Sr2SnSe5 (P21212) was studied in HSEsol, where its cell parameter a equals 12.001 angstrom, its b-axis lattice constant equals 16.455 angstrom and its c-axis length equals 8.570 angstrom. Measurements on Sr2SnSe5 (P21212) find a = 12.028, b = 16.541, c = 8.611 Å (293 K, diffraction, on the paper's own axes). Within OFR2, osmium sesquisilicide (Pbcn) is found to have a volume of 14.0 Å3/atom. In the lab, it shows a volume of 13.74 Å³/atom (diffraction). C15 Ru₂La (Fd3̄m) was studied in AM05, where its magnetic moment per atom equals 0.00 Bohr magnetons per atom. manganese bismuth telluride (R3̄m) was studied in revPBE+D3 (remark: D3 may have made this false), where its volume equals 29.7 Å3/atom. In the lab, it shows a volume of 31.69 Å³/atom (diffraction). caesium iodate (R3m) (based on the r2SCAN crystal structure) was studied in r²SCAN0, where its calculated VBM–CBM gap equals 5.26 eV. Experiment gives it a band gap of 4.2 eV (powder). GaMnFe₂ (Fm3̄m) was studied in vdW-DF2, where its m_spin(Fe) equals 0.16 Bohr magnetons and its m_spin(Mn) equals 2.29 Bohr magnetons. Within revPBE+D3, schafarzikite (FeSb₂O₄) (remark: D3 may have made this false; without LO-TO splitting) is found to have a top zone-centre optical mode of 691 cm^-1. Experiment gives it a highest zone-centre phonon of 709 cm⁻¹ (polarised Raman). Within vdW-DF-cx, In₂Li₂SiS₆ (Cc) is found to have a volume of 21.7 Å3/atom. As measured, In2Li2SiS6 (Cc) has a volume of 21.87 Å³/atom (296 K, diffraction). ThO2 (Fm-3m) was studied in SCAN, where its cell parameter a equals 5.596 angstrom. Experimentally, it has a = 5.59 Å (cubic). Within r²SCAN0, Sn₂RbBr₅ (I4/mcm) is found to have a calculated direct band gap of 4.19 eV. Experimentally, it has an optical gap of 3.2 eV (powder, optical spectroscopy). Lu₇CsSe₁₁ (Cmce) was studied in optB88-vdW, where its volume equals 28.6 Å3/atom. Experimentally, it has a volume of 28.19 Å³/atom (293 K, diffraction). Within RPBE, rock-salt CrN (Fm-3m) (remark: in its own antiferromagnetic order) is found to have a magnetic moment per atom of 0.00 Bohr magnetons per atom. wurtz-kesterite SnZnLi₂Se₄ (based on the r2SCAN crystal structure) was studied in HISS, where its calculated direct band gap equals 2.96 eV. In the lab, it shows a band gap of 2.0 eV (monoclinic). Within revPBE+D3, CoSb3 (Im-3) is found to have a cell parameter a of 8.951 angstrom. In the lab, CoSb3 (Im-3) shows a = 9.039 Å (skutterudite, 298 K). Within GGA-PBE, Au₂Ti (I4/mmm) is found to have a cell parameter a of 3.463 angstrom and a c-axis length of 8.615 angstrom. Experimentally, it has a = 3.419, c = 8.514 Å (C11b). B11 AgTi was studied in optB88-vdW, where its formation energy equals -0.08 eV atom⁻¹. Measurements on AgTi (P4/nmm) find a formation enthalpy of -3.199 kJ/mol (powder, direct synthesis calorimetry). Within HSE, orthorhombic neodymium gallium oxide (remark: the highest polar mode's) is found to have a zone-center TO phonon frequency of 594 cm^-1. Within rev-vdW-DF2, cubic barium zirconium oxide (Pm3̄m) is found to have a calculated direct band gap of 3.42 eV. As measured, it has a smallest direct gap of 5.3 eV (cubic perovskite, Γ-Γ). Within HSE06+D3, HgF (I4/mmm) is found to have a volume of 18.5 Å3/atom. In experiments on it, the volume is 18.25 Å³/atom (diffraction). brunogeierite (iron(II) orthogermanate) was studied in r²SCAN+D3 (remark: D3 may have made this false), where its m_spin(Fe) equals 3.48 Bohr magnetons. Experiment gives Fe2GeO4 (Fd-3m) an ordered moment of 3 μB (for Fe, give or take 0.1, in a non-coplanar order with six propagation vectors, by neutron diffraction, on a single crystal). Within MS2, bismuth oxyselenide (I4/mmm) is found to have a cell parameter a of 3.879 angstrom and a c-axis length of 12.153 angstrom. In experiments on Bi2O2Se (I4/mmm), a = 3.88, c = 12.16 Å (tetragonal layered). Within optB86b-vdW, rock-salt lithium fluoride is found to have a longitudinal velocity of sound of 7.33 km/s, a transverse sound speed cT of 4.50 km/s and a Debye temperature of 731 K. Measurements on LiF (Fm-3m) find a longitudinal speed of sound of 7.203 km/s (rock salt, 297 K, adiabatic, Hill average from single-crystal constants, resonance), a transverse speed of sound of 4.308 km/s (rock salt, 298 K, adiabatic, Hill average from single-crystal constants, ultrasonic pulse) and a Debye temperature of 732 K (measured at about half the Debye temperature). Cd₄P₂I₃ (Pbca) was studied in revTPSS, where its formation energy equals -0.30 eV atom⁻¹. LiN3 (C2/m) was studied in B3LYP, where its calculated direct band gap equals 5.91 eV. Within GGA-PBE, ZrLa₂S₅ (Pnma) is found to have a volume of 22.2 Å3/atom. Measurements on ZrLa2S5 (Pnma) find a volume of 21.71 Å³/atom (100 K, diffraction). Within r²SCAN0, chalcopyrite CuInSe2 (I-42d) is found to have a volume of 24.4 Å3/atom. When it is measured, the volume is 24.26 Å³/atom (diffraction). BiPdEr (F4̄3m) was studied in OFR2, where its bulk elastic modulus equals 94 GPa. Within HSE06+D3, uranium diarsenide (P4/nmm) is found to have a m_spin(U) of 1.87 Bohr magnetons. In experiments on it, the ordered moment is 1.61 μB (for U, neutron diffraction). Within MS2, ThSi2-type BaGe2 (I41/amd) is found to have a formation energy of -0.53 eV atom⁻¹. alamosite (lead(II) metasilicate) was studied in AM05, where its volume equals 15.3 Å3/atom. In the lab, it shows a volume of 14.79 Å³/atom (diffraction). sylvanite AuAgTe₄ was studied in MS2, where its bulk elastic modulus equals 32 GPa. When it is measured, the bulk modulus is 41.1 GPa (low-pressure monoclinic P2/c, single crystal, 300 K, high-pressure XRD). Ca2Ge (Pnma) (on the r2SCAN structure) was studied in G0W0 from r²SCAN, where its calculated VBM–CBM gap equals 1.05 eV.